Calculated properties

r²SCAN+rVV10 gives orthorhombic (SF3)(BF4) [P212121, no. 19] an atomic volume of 14 A^3/atom. Measurements on (SF3)(BF4) (Pnma) find a volume of 13.77 Å³/atom (diffraction).

r²SCAN gives the (11-23) surface of VB3 [R-3m] a specific surface energy of 2.5 J/m².

PBEsol gives tetragonal PaAsSe [P4/nmm, no. 129] a ΔHf of -1.2 eV per atom.

r²SCANh gives tetragonal ZnGaAlSiAs4 [I-4, no. 82] a calculated E_gap of 2.0 eV.

r²SCAN gives Sc7Ti4N12 [P-1] a ΔHf of -2.0 eV per atom.

phonons alone in r²SCAN, at 300 K predicts that YbNiSi2 [Cmcm] has an electron mean free path λ at 300 K (r2SCAN) of 6.3 nm.

r²SCAN+rVV10 predicts that Lu4Pt3N4 [P-43m] has a net magnetization of 0.0 μB per atom.

rev-vdW-DF2 predicts that Pb3BiAuS5 [R3m] has a net magnetization of 0.0 μB per atom.